Simulation summary

Task: estimate the LDA result for L12-ordered CuAu3 (remark: doubtful).
Answer: D(E) averaged from about 0.2 eV below to about 0.2 eV above EF 0.232 states/eV per atom and mean Fermi velocity ⟨vF⟩ 9.016 10⁵ m/s

Q: What does PBE+D3(BJ)-ATM give for 3C-AlN (biaxially strained by -2% in the (111) plane)?
A: The V/N is 10.1 A^3/atom.
In the lab, unstrained AlN (P63mc) shows a volume of 10.43 Å³/atom (diffraction).

Task: estimate the PBEsol result for monoclinic YTaO4 (P21) (biaxially strained by -1% in the (001) plane).
Answer: V/N 11.6 A^3/atom
As measured, unstrained YTaO4 (P2/c) has a volume of 12.25 Å³/atom (diffraction).

Q: What does PBE give for tetragonal HgIn2Se4 (I-4) (biaxially strained by -1.5% in the (001) plane)?
A: The lattice parameter a is 5.928 angstrom, the c is 11.99 angstrom, the density is 5.881 g/cm^3, the average nearest-neighbour interatomic distance is 2.648 angstrom, the minimum first-shell distance around In is 2.636 angstrom and the longest In–neighbour distance in the first coordination sphere is 2.644 angstrom.
In the lab, unstrained HgIn2Se4 (defect chalcopyrite, I-4) shows a density of 6.3 g/cm³. In the lab, unstrained HgIn2Se4 (I-4) shows a = 5.764, c = 11.8 Å.

Task: estimate the rev-vdW-DF2 result for a sheet of HfSe2.
Answer: calculated smallest direct gap 1.509 eV

Q: What does PBE give for monoclinic Ga2AlN2Sb (Cm)?
A: The D(E) averaged from about 0.2 eV below to about 0.2 eV above EF is 0.208 states/eV per atom.

Q: What does LDA give for monoclinic CrCo2NiB4 (Pm)?
A: The D(E) averaged from about 0.2 eV below to about 0.2 eV above EF is 0.554 states/eV per atom.

Task: estimate the PBEsol result for gamma-Si3N4 (Fd-3m) (biaxially strained by +2.4% in the (001) plane).
Answer: mean in-plane stress σ∥ (positive = tensile) 12.77 GPa

Task: estimate the GFN1-xTB (tight binding) result for Ti2NbMoS8 (C2/m) (+1% biaxial strain in the (100) plane, other dimensions held).
Answer: D(E) averaged from about 0.4 eV below to about 0.4 eV above EF 0.947 states/eV per atom

Q: What does LDA give for a two-dimensional crystal of BiSbCl6?
A: The E_vac − E_CBM is 4.64 eV.

Q: What does HSEsol give for rhombohedral Ti2Ni2AlP (R3m)?
A: The calculated band gap is 0.66 eV.

Q: What does PBEsol give for orthorhombic Ga3As2Sb (Imm2)?
A: The lattice parameter a is 4.130 angstrom, the b-axis lattice constant is 12.37 angstrom, the c is 5.819 angstrom, the density is 5.372 g/cm^3, the average nearest-neighbour interatomic distance is 2.490 angstrom and the minimum first-shell distance around Sb is 2.605 angstrom.

Task: estimate the r2SCAN+rVV10 result for FeNi2O3 (P-3m1) (-0.8% biaxial strain in the (10-10) plane) (remark: not the ground state).
Answer: D(E) averaged from about 0.2 eV below to about 0.2 eV above EF 0.447 states/eV per atom, spin polarisation near the Fermi level -100 % and highest spin magnetic moment among all atomic sites 3.732 Bohr magnetons

Task: estimate the PET-OMat-S (machine-learned potential) result for rhombohedral ZnMnSe2 (R3m).
Answer: formation enthalpy -0.55 eV atom⁻¹

Task: estimate the SCAN result for PbSiCSn (R3m) (remark: doubtful: it includes the strain energy of another functional's geometry).
Answer: formation enthalpy 0.19 eV atom⁻¹

Task: estimate the LDA result for rhombohedral ScZnInO4 (R3m).
Answer: electron effective mass 0.26 mₑ

Task: estimate the PBEsol result for monoclinic ordered Ge0.25Si0.75O2 (C2) (biaxially strained by +1% in the (001) plane).
Answer: hole effective mass (harmonic mean over directions) 2.262 mₑ

Task: estimate the HSEsol result for trigonal Sc2InN3 (P-3m1).
Answer: calculated smallest direct gap 3.290 eV

Task: estimate the PBE+D3(BJ) result for orthorhombic ordered W0.5Mo0.5Se2 (Pmmn) (+0.5% [010] uniaxial strain).
Answer: lattice parameter a 3.278 angstrom, b-axis lattice constant 12.82 angstrom, c 5.679 angstrom, density 8.289 g/cm^3, average nearest-neighbour interatomic distance 2.530 angstrom and minimum first-shell distance around Mo 2.528 angstrom

Q: What does LDA give for CuI (P4/nmm) (-1% uniaxial strain along [110])?
A: The strain energy per atom is 0.152 meV/atom and the uniaxial stress (tension positive) is -0.027 GPa.

Task: estimate the PW91 result for LiGaO2 (P4/mmm) (+1.6% uniaxial strain along [001], other dimensions held).
Answer: hole effective mass (harmonic mean over directions) 1.170 mₑ

Q: What does SevenNet-0 (machine-learned potential) give for hexagonal TlBiS2 (P63/mmc) (in the TlInS2 lattice)?
A: The Hill-averaged shear modulus GH is 16.55 GPa, the E_VRH is 45.69 GPa, the elastic tensor component C11 is 73.60 GPa, the elastic tensor component C12 is 53.31 GPa, the elastic tensor component C13 is 56.89 GPa and the elastic tensor component C33 is 98.82 GPa.

Q: What does revPBE give for GaSb (biaxially strained by +0.8% in the (110) plane)?
A: The V/N is 31.0 A^3/atom.

Task: estimate the LDA result for SnGe5N8 (Pm) (remark: doubtful).
Answer: hole effective mass (harmonic mean over directions) 5.138 mₑ

Task: estimate the r2SCAN result for Si5GeN8 (Cc) (-0.8% uniaxial strain along [100]).
Answer: longest N–neighbour distance in the first coordination sphere 1.841 angstrom and mean strain normal to the load axis 0.190 %

Task: estimate the r2SCAN+rVV10 result for tetragonal ordered FeS0.25Te0.75 (I4mm) (remark: doubtful: it includes the strain energy of another functional's geometry).
Answer: formation enthalpy -0.10 eV atom⁻¹

Q: What does rev-vdW-DF2 give for trigonal Ga2YB3As6 (P3m1)?
A: The calculated band gap is 0.00 eV.

Task: estimate the rVV10 result for rhombohedral CdSiSeTe2 (R3m) (biaxially strained by -2.4% in the (0001) plane).
Answer: lattice parameter a 3.804 angstrom, c 31.61 angstrom, density 5.968 g/cm^3, average nearest-neighbour interatomic distance 2.798 angstrom, minimum first-shell distance around Se 2.724 angstrom and longest Se–neighbour distance in the first coordination sphere 2.916 angstrom

Task: estimate the SevenNet-l3i5 (machine-learned potential) result for trigonal FePtNi (P3m1) (biaxially strained by +2% in the (0001) plane).
Answer: V/N 13.0 A^3/atom

Task: estimate the PET-OMat-S (machine-learned potential) result for monoclinic Pt2Pd4Ge2Si (Pm).
Answer: V/N 15.3 A^3/atom

Task: estimate the r2SCAN+D3(BJ) result for monoclinic Sn4S4SeTe3 (Pm).
Answer: calculated band gap 0.00 eV

Q: What does MACE-MPA-0 (machine-learned potential) give for Ba2CdHgS4 (Pmn21)?
A: The compression modulus is 33 GPa.